[DFT-PBEsol] CdP2 [Pna2_1, #33], -1.2% biaxial strain in the (001) plane (remark: without LO-TO splitting): highest zone-center phonon frequency = 463 cm⁻¹ [lab value: unstrained CdP2 (P43212): highest zone-centre phonon = 465.7 cm⁻¹ (single crystal, infrared reflectance)]
[DFT-r2SCAN] Al3P2Sb [Cm, #8], on the lattice of Ga3P2Sb (remark: without LO-TO splitting): highest zone-center phonon frequency = 441 cm⁻¹
[DFT-HSE06] InSbO4 [F-43m] (remark: without LO-TO splitting): highest zone-center phonon frequency = 977 cm⁻¹
[r2SCAN+D3(BJ)] ZrCl4 [I-42m, #121], at 8 GPa (remark: without LO-TO splitting): highest zone-center phonon frequency = 441 cm⁻¹